Simulation summary

Q: What does SevenNet-0 (machine-learned potential) give for tetragonal In₄GaAs₂Sb₃ in I4̄m2 (remark: without LO-TO splitting)?
A: The ω_max(Γ) is 208 cm^-1.

Measurements on unstrained GaAs (F-43m) find a highest zone-centre phonon of 269.1 cm⁻¹ (polycrystal, 295 K, micro-Raman).
Task: estimate the GFN1-xTB (tight binding) result for zincblende gallium(III) arsenide in F4̄3m (biaxially strained by +1.5% in the (110) plane, cell otherwise fixed) (remark: without LO-TO splitting).
Answer: ω_max(Γ) 205 cm^-1

Task: estimate the GGA-PBE result for Na4B2O5 in C2/c (+2% biaxial strain in the (100) plane) (remark: without LO-TO splitting).
Answer: ω_max(Γ) 1322 cm^-1

Q: What does SevenNet-0 (machine-learned potential) give for cubic YHF in F4̄3m (remark: without LO-TO splitting)?
A: The ω_max(Γ) is 494 cm^-1.

Task: estimate the PET-OMAD-S (machine-learned potential) result for monoclinic TaNbO₅ in Pm (remark: without LO-TO splitting).
Answer: ω_max(Γ) 803 cm^-1

In experiments on BiNbO4 (Pnna), the highest zone-centre phonon is 894 cm⁻¹ (powder, Raman scattering at room temperature).
Q: What does GGA-PBEsol give for orthorhombic bismuth niobate in Cmmm (remark: without LO-TO splitting)?
A: The ω_max(Γ) is 726 cm^-1.

Measurements on BN (P63/mmc) find a highest zone-centre phonon of 1367 cm⁻¹ (hexagonal, AA' stacking, infrared spectroscopy).
Q: What does rev-vdW-DF2 give for h-boron nitride (remark: without LO-TO splitting)?
A: The ω_max(Γ) is 1346 cm^-1.

Q: What does PET-MAD-S 1.6 (machine-learned potential) give for tetragonal Sc₅InN₆ in P4/mmm (remark: without LO-TO splitting)?
A: The ω_max(Γ) is 630 cm^-1.